Simulation summary

When a two-dimensional crystal of GeSb2Se4 is calculated with PBEsol (remark: doubtful: the gap is so narrow that the bands may be crossed or inverted), the computed band gap is 0.0 eV. When WAs2 [C2/m] is calculated with HSE06, the computed band gap is 0.0 eV. When Ga5PAs2Sb2 [Cm] is calculated with mBJ, the computed band gap is 0.8 eV. When InP (indium phosphide) [P63/mmc] is calculated with HSE06+D3(BJ), the computed band gap is 0.0 eV. When InP (phase not stated) is measured, the band gap is 1.35 eV (direct, unstrained). We ran LDA on Sn2GeSeTe2 [P3m1] (-0.5% biaxial strain in the (0001) plane) and found that its computed band gap is 0.2 eV. We ran r2SCAN on the scandium aluminum nitride ScAlN2 [I-42d] and found that its computed band gap is 3.1 eV. When the tin hafnium oxide SnHfO3 [R-3] (+1.5% (0001) biaxial strain) is calculated with HSE06, the computed band gap is 3.2 eV. When RbBr (rubidium bromide) [Pm-3m] (+2% (001) biaxial strain) is calculated with HSE06@PBE, the computed band gap is 5.4 eV. Experiment gives unstrained RbBr (Fm-3m) an optical gap of 6.6 eV (lowest absorption peak). We ran r2SCAN on the titanium vanadium oxide TiVO3 [R3c] (remark: doubtful: the gap is so narrow that the bands may be crossed or inverted) and found that its computed band gap is 0.1 eV. We ran PBEsol on CsKSiF6 [F-43m] (+1.5% [110] uniaxial strain) and found that its computed band gap is 7.1 eV. When Ge3Si7 [R3m] is calculated with r2SCAN+rVV10, the computed band gap is 0.5 eV. Experimentally, Si0.70Ge0.30 (alloy, amorphous) has an optical gap of 1.5 eV (film, hydrogenated (a-Si1-xGex:H)). When the yttrium platinum antimonide YPt2Sb2 [I4/mmm] is calculated with AM05, the computed band gap is 0.0 eV. We ran PBEsol on Ge3Hf3N8 [P-6] (-3% biaxial strain in the (0001) plane, other dimensions held) and found that its computed band gap is 1.4 eV. We ran HSEsol on beta-Sn3N4 [P63/m] and found that its computed band gap is 1.3 eV. Experiment gives Sn3N4 (γ, spinel, Fd-3m) a band gap of 1.6 eV (direct, approximate). We ran PBE0 on Zn2SSe [P3m1] and found that its computed band gap is 3.5 eV. We ran HSE06 on hexagonal cesium magnesium chloride (-1.5% (0001) biaxial strain) and found that its computed band gap is 6.6 eV. Experimentally, unstrained CsMgCl3 (P63/mmc) has a band gap of 8.5 eV. When RbMg2AsSe [I-4m2] (-1.5% (001) biaxial strain) is calculated with GW (G0W0 from PBE), the computed band gap is 1.6 eV. We ran r2SCAN+rVV10 on YbMg2Bi2 [P-3m1] (remark: 4f levels left out) and found that its computed band gap is 0.9 eV. In the lab, YbMg2Bi2 (P-3m1) shows a band gap of 0.3 eV (powder, thermal gap from Arrhenius fit of intrinsic resistivity). We ran GFN1-xTB (tight binding) on W2Mo2SeS7 [Cm] (+2% (100) biaxial strain) and found that its computed band gap is 0.5 eV. When B3As2Sb [P3m1] (-2.4% uniaxial strain along [0001]) is calculated with MS2, the computed band gap is 1.0 eV. We ran GFN1-xTB (tight binding) on 14H-SiC [P3m1] (+1.5% biaxial strain in the (10-10) plane) and found that its computed band gap is 2.1 eV. In experiments on unstrained SiC (α, P63mc), the band gap is 3.03 eV (0 K). When SnSi4C5 [P3m1] (at 1.5 GPa) is calculated with PBEsol+D3, the computed band gap is 0.5 eV. We ran r2SCAN on ZnGa4 intermetallic [Ccce] (remark: doubtful) and found that its computed band gap is 0.0 eV. We ran PBEsol on MgGa2GeN4 [Pmm2] and found that its computed band gap is 0.9 eV. When InGaS2 [R3m] is calculated with GW (G0W0 from PBE), the computed band gap is 1.9 eV. We ran HSE06@PBE on antifluorite beryllium carbide (+3% [110] uniaxial strain) and found that its computed band gap is 1.7 eV. When Li2NiO2 [Immm] is calculated with LDA (VWN), the computed band gap is 0.5 eV. When the hafnium nickel germanide HfNiGe [F-43m] (-1% (001) biaxial strain) is calculated with GW (G0W0 from PBE), the computed band gap is 1.1 eV. When ScLu2AlO6 [R3] is calculated with HSE06, the computed band gap is 6.5 eV. We ran revTPSS on FeB (iron monoboride) [I41/amd] and found that its computed band gap is 0.0 eV. As measured, FeB (Pnma) has a band gap of 0 eV (a metal, no gap). We ran LDA on the magnesium cadmium tin oxide Mg2Cd3Sn3O8 [C2] and found that its computed band gap is 0.8 eV. We ran GW (G0W0 from PBE) on C40 chromium disilicide (+1% [0001] uniaxial strain) and found that its computed band gap is 0.5 eV. As measured, unstrained CrSi2 (P6222) has a band gap of 0.3 eV (300 K).